First-principles data

1. YNi2B2C (I4/mmm, No. 139): PBEsol, Reuss's bound at 300 K, on the crystal relaxed again in that bulk modulus B 192 GPa [experiment: bulk modulus = 180 GPa (body-centred tetragonal borocarbide, single crystal, resonant ultrasound spectroscopy)]
2. euclase (BeAlSiO4(OH)): BEEF-vdW bulk modulus B 144 GPa [experiment: bulk modulus = 159 GPa (euclase, single crystal, isothermal, pressure derivative assumed 4, static compression)]
3. CoF2 (P42/mnm): BLYP bulk modulus B 96 GPa [experiment: bulk modulus = 104 GPa (at room temperature, by x-ray diffraction under pressure)]
4. LuMnO3 (P6_3cm, No. 185): r2SCAN+rVV10 bulk modulus B 182 GPa
5. cubic BaF2: r2SCAN bulk modulus B 61 GPa [experiment: bulk modulus = 56.4 GPa (300 K)]
6. KAl3(SO4)2(OH)6 (R-3m, No. 166): AM05, Reuss's bound, as under hydrostatic pressure bulk modulus B 46 GPa
7. Na2Mg(CO3)2 (R-3, No. 148): HSE06+D3, Reuss's bound, as under hydrostatic pressure bulk modulus B 76 GPa [experiment: bulk modulus = 71.1 GPa (single crystal, synchrotron single-crystal XRD in a diamond-anvil cell to 13.7 GPa)]
8. α-BeH2 (Ibam, No. 72): r2SCAN, Reuss's bound, as under hydrostatic pressure bulk modulus B 26 GPa
9. Li2GeO3 (Cmc21): B3LYP bulk modulus B 70 GPa
10. hcp Dy: BLYP bulk modulus B 39 GPa [experiment: bulk modulus = 40.5 GPa (α, hexagonal)]
11. kalininite (ZnCr2S4): r2SCANh bulk modulus B 98 GPa [experiment: bulk modulus = 96 GPa (300 K, synchrotron powder XRD in a diamond anvil cell with helium)]
12. sylvanite (AgAuTe4): SCAN, Reuss's bound, as under hydrostatic pressure bulk modulus B 29 GPa [experiment: bulk modulus = 41.1 GPa (low-pressure monoclinic P2/c, single crystal, 300 K, high-pressure XRD)]